Calculated properties

formula & space group & case & measured & method & remark & result \\
\hline
C15 TaV2 & Fd-3m & - & - & HSE & - & average DOS within approximately ±0.4 eV of the Fermi level 1.120 states/eV per atom \\
Rh2Ta3V3 & R32 & (10-10) face, 8.0 Å slab & - & HSE & - & average DOS within approximately ±0.2 eV of the Fermi level 0.694 states/eV per atom \\
CN2Nb2V & Pm & P-for-C substitution (site 1 of 2), 1 out of 4 & - & HSE & - & average DOS within approximately ±0.4 eV of the Fermi level 0.344 states/eV per atom \\
AgBaS2ScSe & Cmcm & - & - & HSE & - & formation energy -1.7 eV per atom \\
W2B & I4/mcm & (101) surface, 5.4 Å film & - & AM05 & - & average DOS within approximately ±0.2 eV of the Fermi level 0.715 states/eV per atom \\
Zr3Se & I-4 & (110) surface, 7.8 Å film & - & GGA-PBEsol & - & surface energy per unit area 1.6 J/m² \\
PdRu6 & C2/m & - & - & WC & - & average DOS within approximately ±0.4 eV of the Fermi level 1.111 states/eV per atom \\
BaBr2F8 & I-4 & neutral Ba vacancy (12-fold site), 44-atom cell & - & r²SCAN & - & average outward relaxation of the first-neighbor shell around the defect 0.302 angstrom; maximum host-atom displacement 0.502 angstrom \\
H2Cd2O3 & - & sheet & - & HISS & - & theoretical largest energy gap near the Fermi level 3.283 eV; theoretical energy gap between occupied and unoccupied states 3.283 eV \\
In4GaAs3Sb2 & Cm & (010) surface, 4.4 Å film & - & SOGGA & doubtful: it includes the strain energy of another functional's geometry & surface energy per unit area 0.4 J/m² \\
CaPd2Zn2 & P4/mbm & Pt substituting for Pd, 1 in 12 & - & GGA-PBEsol & - & average DOS within approximately ±0.4 eV of the Fermi level 0.332 states/eV per atom \\
La2LiO6Ru & C2/m & - & La2LiO6Ru (P21/c): ordered moment 2.2 μB (powder, for Ru, neutron diffraction) & AM05 & not the ground state & maximum spin magnetic moment on a single atom 1.884 μB \\
Al3Nb2Zn & P63/mmc & (10-10) face, 4.4 Å slab & - & HSE & - & theoretical band gap Eg 0.0 eV \\
La2Zn2In & P4/mbm & - & - & r2SCAN+SOC & - & average DOS within approximately ±0.2 eV of the Fermi level 0.858 states/eV per atom \\
Au3GaLa2Zn4 & P-4m2 & neutral Au-on-La antisite, vs. pure elements, 30 atoms/cell & - & r²SCAN & - & formation energy E_f 3.2 eV \\
F5MnSc & C2/c & neutral F vacancy (site 1 of 3), vs. pure elements, 28 atoms/cell & - & HSE & doubtful: it includes the strain energy of another functional's geometry & formation energy E_f 6.5 eV \\
teepleite (BClH4Na2O4) & - & F-for-Cl substitution, 1 out of 4 & - & SevenNet-l3i5 (machine-learned potential) & - & substitutional energy -1.5 eV \\
CoFeGe2Sc & I-4m2 & - & - & r2SCAN+rVV10 & - & average DOS within approximately ±0.4 eV of the Fermi level 0.640 states/eV per atom \\
Fe5Pt3 & Cmmm & neutral Fe-on-Pt antisite (next to 8 Fe and 4 Pt), 32-atom supercell, Pt-rich conditions & - & r2SCAN+rVV10 & - & formation energy E_f 1.1 eV \\
Cu2In3 & P-3m1 & neutral Cu vacancy, 30-atom supercell, In-rich conditions & - & HSE & doubtful: it includes the strain energy of another functional's geometry & formation energy E_f -0.2 eV \\
Ge5Sn3 & Cm & - & - & LDA & - & average DOS within approximately ±0.4 eV of the Fermi level 0.084 states/eV per atom \\
TiVSnS6 & R3 & - & - & r2SCAN+D3(BJ) & - & unit-cell parameter a 6.077 angstrom; unit cell dimension c 16.97 angstrom; D_calc 3.763 g/cm^3; average nearest-neighbor distance 2.344 angstrom; avg. interlayer spacing 5.655 angstrom \\
Al12Hf4Sc3Zr & P1 & - & - & vdW-DF3-opt2 & - & theoretical band gap Eg 0.0 eV \\
Ru5Sn7 & I4mm & - & - & MACE-MPA-0 (machine-learned potential) & - & formation energy -0.1 eV per atom \\